{"formula": "Ga2SrTe4", "sg": "Cccm, #66", "measured": "Ga2SrTe4 (I4/mcm): band gap = 0.93 eV (powder, 295 K, diffuse reflectance)", "xc": "DFT (LDA)", "computed largest spacing between adjacent energy levels near the Fermi level [eV]": 0.437, "computed energy gap between occupied and unoccupied states [eV]": 0.437}
{"formula": "zircon-type scandium vanadate", "sg": "I41/amd, #141", "case": "Y_V, 1 out of 6", "measured": "undoped ScVO4 (I41/amd): optical gap = 3.49 eV (77 K, lowest band of the luminescence excitation spectrum)", "xc": "rSCAN", "computed largest spacing between adjacent energy levels near the Fermi level [eV]": 2.607, "computed energy gap between occupied and unoccupied states [eV]": 2.607}
{"formula": "CdCaK2Sb2", "sg": "P-4m2, #115", "xc": "SCAN0", "computed largest spacing between adjacent energy levels near the Fermi level [eV]": 2.223, "computed energy gap between occupied and unoccupied states [eV]": 2.223}
{"formula": "Sb2Se2Te", "sg": "R3m", "case": "Br substituting for Se (6-fold site), 1 in 14", "xc": "r2SCAN+D3(BJ)", "computed largest spacing between adjacent energy levels near the Fermi level [eV]": 0.539, "computed energy gap between occupied and unoccupied states [eV]": 0.000}
{"formula": "BiHg4S2Cl5", "sg": "P21, #4", "measured": "band gap = 2.52 eV (powder, diffuse reflectance)", "xc": "GW (G0W0@PBE)", "computed largest spacing between adjacent energy levels near the Fermi level [eV]": 3.570, "computed energy gap between occupied and unoccupied states [eV]": 3.570}
{"formula": "reidite (ZrSiO4)", "sg": "I41/a", "case": "Co substituting for Si, 1 in 4", "measured": "undoped ZrSiO4 (body-centred tetragonal, I41/amd): band gap = 6.5 eV (approximate experimental value)", "xc": "B1WC", "computed largest spacing between adjacent energy levels near the Fermi level [eV]": 1.987, "computed energy gap between occupied and unoccupied states [eV]": 1.755, "total magnetization of the cell [μB]": 4.999, "maximum site-projected spin moment [μB]": 3.178}
{"formula": "Ga4Al2PAs5", "sg": "Pm", "case": "neutral Ga vacancy (site 2 of 4), 24-atom cell", "xc": "DD-PBE0", "computed largest spacing between adjacent energy levels near the Fermi level [eV]": 0.742, "computed energy gap between occupied and unoccupied states [eV]": 0.000}
{"formula": "GaBNP", "sg": "Pmc21", "xc": "hybrid DFT (HSE06)", "computed largest spacing between adjacent energy levels near the Fermi level [eV]": 1.353, "computed energy gap between occupied and unoccupied states [eV]": 1.353}
{"formula": "Cd2MgSe3", "sg": "P1, #1", "xc": "DD-RSH-CAM", "computed largest spacing between adjacent energy levels near the Fermi level [eV]": 2.388, "computed energy gap between occupied and unoccupied states [eV]": 2.388}
{"formula": "zinc-blende ZnTe", "case": "Be_Zn, 1 out of 16", "measured": "undoped ZnTe (F-43m): band gap = 2.3 eV (bulk)", "xc": "r2SCAN+D3(BJ)-ATM", "computed largest spacing between adjacent energy levels near the Fermi level [eV]": 1.986, "computed energy gap between occupied and unoccupied states [eV]": 1.986}
{"formula": "bismuth oxytelluride", "sg": "I4/mmm, #139", "case": "Sb_Bi, dopant: Sb, 25%", "xc": "HISS+SOC", "computed largest spacing between adjacent energy levels near the Fermi level [eV]": 0.428, "computed energy gap between occupied and unoccupied states [eV]": 0.428}
{"formula": "NaYCo4O8", "sg": "F-43m", "xc": "HSEsol", "computed largest spacing between adjacent energy levels near the Fermi level [eV]": 3.987, "computed energy gap between occupied and unoccupied states [eV]": 3.987}
{"formula": "Al2In5As7", "sg": "I-4m2, #119", "case": "neutral As_In (site 1 of 3), 28-atom supercell", "xc": "hybrid DFT (HSE06)", "computed largest spacing between adjacent energy levels near the Fermi level [eV]": 0.494, "computed energy gap between occupied and unoccupied states [eV]": 0.494}
{"formula": "In2Sr3P4", "sg": "Pnnm, #58", "case": "Tl_In, dopant: Tl, 25%", "xc": "DFT (r2SCAN)", "computed largest spacing between adjacent energy levels near the Fermi level [eV]": 0.716, "computed energy gap between occupied and unoccupied states [eV]": 0.716}
{"formula": "InAlI4", "sg": "P21/m", "xc": "HSEsol", "computed largest spacing between adjacent energy levels near the Fermi level [eV]": 3.402, "computed energy gap between occupied and unoccupied states [eV]": 3.402}
{"formula": "TiZrMg2N4", "sg": "P2/m, #10", "case": "neutral V_Ti, 48-atom supercell", "xc": "mTASK", "computed largest spacing between adjacent energy levels near the Fermi level [eV]": 1.873, "computed energy gap between occupied and unoccupied states [eV]": 0.000}
{"formula": "M-YTaO4", "sg": "C2/c", "measured": "optical gap = 5.0 eV (single crystal, absorption edge from Tauc plots of polarized transmittance)", "xc": "DD-PBE0", "computed largest spacing between adjacent energy levels near the Fermi level [eV]": 6.343, "computed energy gap between occupied and unoccupied states [eV]": 6.343}
{"formula": "Bi2Ge3O9", "sg": "P63/m, #176", "case": "As_O (next to 1 Ge), 1 out of 18", "xc": "HISS", "computed largest spacing between adjacent energy levels near the Fermi level [eV]": 2.212, "computed energy gap between occupied and unoccupied states [eV]": 2.212, "total magnetization of the cell [μB]": 1, "maximum site-projected spin moment [μB]": 0.415}
{"formula": "Cd5Zn2Se3Te4", "sg": "R3m", "case": "I substituting for Se (site 2 of 3), 1 in 9", "xc": "r2SCAN+D4", "remark": "doubtful", "computed largest spacing between adjacent energy levels near the Fermi level [eV]": 0.585}
{"formula": "Cd6S5Se", "sg": "C222", "case": "neutral Se-on-S antisite (site 2 of 3), 24-atom cell", "xc": "DFT (r2SCAN)", "computed largest spacing between adjacent energy levels near the Fermi level [eV]": 1.410, "computed energy gap between occupied and unoccupied states [eV]": 1.410}
{"formula": "Pb6S2Se3Te", "sg": "P3m1, #156", "case": "neutral V_Pb (site 6 of 6), 36-atom supercell", "xc": "DFT-PBEsol", "computed largest spacing between adjacent energy levels near the Fermi level [eV]": 0.487, "computed energy gap between occupied and unoccupied states [eV]": 0.000}
{"formula": "SiSbSe3", "case": "two-dimensional (2D) nanosheet", "xc": "DFT (r2SCAN)", "computed largest spacing between adjacent energy levels near the Fermi level [eV]": 1.395, "computed energy gap between occupied and unoccupied states [eV]": 1.395}
{"formula": "HZO", "sg": "I41md, #109", "case": "Sc_Hf, 1 out of 4", "xc": "DD-r2SCANH", "remark": "doubtful: the cells may differ in a second way, such as a distortion that only some of them made, so their differences needn't come from the stated change", "computed largest spacing between adjacent energy levels near the Fermi level [eV]": 3.541, "computed energy gap between occupied and unoccupied states [eV]": 2.435, "maximum site-projected spin moment [μB]": 0.681}
{"formula": "PtHf2S6", "sg": "P-3m1, #164", "case": "I_S (site 3 of 3), 1 out of 24", "xc": "DD-r2SCANH", "computed largest spacing between adjacent energy levels near the Fermi level [eV]": 1.138, "computed energy gap between occupied and unoccupied states [eV]": 0.000}
{"formula": "GaIn2P2As", "sg": "Pm, #6", "xc": "DFT (r2SCAN)", "computed largest spacing between adjacent energy levels near the Fermi level [eV]": 0.759, "computed energy gap between occupied and unoccupied states [eV]": 0.759}
{"formula": "double perovskite OsScCa2O6", "case": "Y_Sc, 1 out of 4", "xc": "HSEsol", "remark": "not the ground state", "computed largest spacing between adjacent energy levels near the Fermi level [eV]": 1.631, "computed energy gap between occupied and unoccupied states [eV]": 1.631, "total magnetization of the cell [μB]": 12, "maximum site-projected spin moment [μB]": 1.637}
{"formula": "thortveitite-type In2Ge2O7", "sg": "C2/m", "case": "Mn substituting for Ge, 1 in 6", "measured": "undoped In2Ge2O7 (C2/m): band gap = 4.43 eV", "xc": "r2SCAN+rVV10", "computed largest spacing between adjacent energy levels near the Fermi level [eV]": 1.058, "computed energy gap between occupied and unoccupied states [eV]": 1.058}
{"formula": "MoTiSTe3", "sg": "P3m1, #156", "xc": "hybrid DFT (HSE06)", "computed largest spacing between adjacent energy levels near the Fermi level [eV]": 0.368, "computed energy gap between occupied and unoccupied states [eV]": 0.368}
{"formula": "alpha-tungsten(VI) oxide", "sg": "P4/ncc, #130", "measured": "WO3 (monoclinic, P21/c): band gap = 2.8 eV", "xc": "vdW-DF2", "computed largest spacing between adjacent energy levels near the Fermi level [eV]": 1.118, "computed energy gap between occupied and unoccupied states [eV]": 1.118}
{"formula": "lutetium oxysulfide", "sg": "P-3m1, #164", "case": "F_O, 1 out of 12", "measured": "Lu2O2S (P-3m1): optical gap = 4.48 eV (at an unstated temperature, by diffuse reflectance, on a powder)", "xc": "hybrid DFT (HSE06)", "remark": "doubtful: the run may have ended in a false, metastable or unconverged electronic or spin state", "computed largest spacing between adjacent energy levels near the Fermi level [eV]": 3.923}
{"formula": "SnPb3S4", "sg": "Pmn21, #31", "case": "neutral V_Pb (site 1 of 2), 32-atom supercell", "xc": "evGW0@r2SCAN", "computed largest spacing between adjacent energy levels near the Fermi level [eV]": 0.524, "computed energy gap between occupied and unoccupied states [eV]": 0.524}
{"formula": "K2CdN12", "sg": "C2/m", "xc": "hybrid DFT (HSE06)", "computed largest spacing between adjacent energy levels near the Fermi level [eV]": 4.342, "computed energy gap between occupied and unoccupied states [eV]": 4.342}